Os<sub>3</sub>Nb<sub>2</sub>Zr<sub>3</sub> in P6<sub>3</sub>/mcm, hexagonal was studied in DFT-PBEsol, where its ρ<sub>calc</sub> equals 11.95 g/cm³ and its total density of states (TDOS) at E<sub>F</sub> equals 0.86 per eV per atom.
Within DFT (r2SCAN), Cd2SeS in P-4m2 is found to have a B<sub>0</sub> of 56 GPa.
Within r²SCAN+rVV10, NdSi₃O in P3̄m1 (remark: 4f moments left out) is found to have a magnetization M of 0.00 μB/atom.
WMgHoLiN<sub>4</sub> in Pc, monoclinic was studied in hybrid DFT (HSE06) (remark: 4f levels left out), where its calculated smallest direct gap equals 4.26 eV and its calculated energy gap including spin-orbit interaction equals 3.75 eV.
CdZnSbAs in P212121 (temperature: 600, bands: hse06, carriers: holes, doping: 19) was studied in r²SCAN's bands fitted to HSE06's (without spin-orbit coupling), where its HSE06 bandgap used in the calculation equals 0.60 eV.
Within DFT (r2SCAN), Fe<sub>2</sub>Dy<sub>3</sub>B<sub>10</sub> in P2/m, monoclinic (remark: 4f moments left out; the magnetic order is undecided) is found to have a magnetization M of 0.00 μB/atom.
PdCuO<sub>2</sub> in Pmna, orthorhombic was studied in r²SCAN+U, where its Debye-averaged speed of sound equals 2.57 km/s, its maximum sound velocity over all directions equals 7.26 km/s, its minimum sound velocity over all directions equals 1.49 km/s, its polycrystalline acoustic impedance equals 40.6 MRayl and its minimum lattice thermal conductivity at 300 K (Cahill model) equals 0.98 W/mK.
VMgSiO<sub>4</sub> in Imma, orthorhombic was studied in r²SCAN+U, where its volume equals 9.7 Å³ per atom.
Within DFT (r2SCAN), the (10-14) surface of CaTiO3 in R-3 is found to have a specific surface energy of 1.00 J/m2.
WNaO<sub>2</sub>N in C2/c, monoclinic was studied in hybrid DFT (HSE06), where its calculated smallest direct gap equals 4.24 eV.
Within DFT (r2SCAN), the (001) surface plane of orthorhombic Co<sub>2</sub>Si is found to have a work function φ of 4.61 eV.
CoVB in P-62m, hexagonal was studied in DFT-PBEsol, where its B<sub>0</sub> equals 293 GPa.
Within r²SCAN+U, Rb4FeCrO8 in Pmn21 is found to have a ρ<sub>calc</sub> of 3.73 g/cm³ and an energy relative to the most stable decomposition products of 30 meV/atom.
Within r²SCAN+rVV10, the (001) surface plane of FeAlO<sub>4</sub>H<sub>2</sub> in Pmn2<sub>1</sub>, orthorhombic (remark: may be polar) is found to have a specific surface energy of 1.22 J/m2.
ordered MgIn<sub>2</sub>Se<sub>1.5</sub>S<sub>2.5</sub> in P3m1, trigonal was studied in r²SCAN+rVV10, where its volume equals 24.8 Å³ per atom.
Within DFT (r2SCAN), AlCa<sub>2</sub>O<sub>4</sub> in I4/mmm, tetragonal is found to have a ρ<sub>calc</sub> of 3.54 g/cm³, an energy relative to the most stable decomposition products of 86 meV/atom, an E<sub>coh</sub> per atom of 5.70 eV per atom and a total density of states (TDOS) at E<sub>F</sub> of 0.40 per eV per atom.
Au<sub>3</sub>Ag<sub>3</sub>Ge<sub>10</sub>P<sub>12</sub> in R3m, rhombohedral was studied in r²SCAN+rVV10, where its formation energy equals 0.05 eV per atom.
Within r²SCAN+U, Mo<sub>3</sub>Mn<sub>2</sub>O<sub>8</sub> in P6<sub>3</sub>mc, hexagonal is found to have a ρ<sub>calc</sub> of 5.82 g/cm³ and an energy relative to the most stable decomposition products of 72 meV/atom. As measured, it has a density of 5.85 g/cm³ (X-ray lattice constants).
VNbTe<sub>2</sub>Cl<sub>6</sub>O<sub>2</sub>F<sub>8</sub> in Pm, monoclinic was studied in DFT (r2SCAN), where its ρ<sub>calc</sub> equals 3.47 g/cm³, its energy relative to the most stable decomposition products equals 32 meV/atom and its E<sub>coh</sub> per atom equals 3.86 eV per atom.
Within Boltzmann equation in r²SCAN, RuSi<sub>2</sub> in Cmce, orthorhombic is found to have a coherence fraction κ<sub>C</sub>/(κ<sub>P</sub> + κ<sub>C</sub>) at 300 K from r2SCAN BTE calculations of 2.39 %, a κ<sub>L</sub> anisotropy (max/min) at 300 K from the r²SCAN phonon BTE of 1.14, a lattice thermal conductivity along the least conductive direction at 300 K (BTE, r2SCAN) of 18.79 W/mK, a ⟨Γ/ω⟩ (phonon BTE, r2SCAN, 300 K) of 0.38 %, an isotropic average of the lattice thermal conductivity tensor at 300 K (Boltzmann transport, r2SCAN meta-GGA) of 19.93 W/mK and an average lattice thermal conductivity at 300 K for a grain size of 50 nm (r2SCAN) of 8.9 W/mK.
Within hybrid DFT (HSE06), BeB<sub>2</sub>S<sub>4</sub> in I-4, tetragonal is found to have a volume of 14.0 Å³ per atom.
Within r²SCAN+rVV10, SbSe in P2<sub>1</sub>/m, monoclinic is found to have a B<sub>0</sub> of 28 GPa.
Within DFT (r2SCAN), Hf3TaNi2 in Fd-3m is found to have a formation energy of -0.25 eV per atom.
Within r²SCAN+U, Cr<sub>2</sub>O<sub>3</sub> in Immm, orthorhombic is found to have a volume of 10.2 Å³ per atom. In experiments on Cr2O3 (R-3c), the volume is 9.64 Å³/atom (diffraction).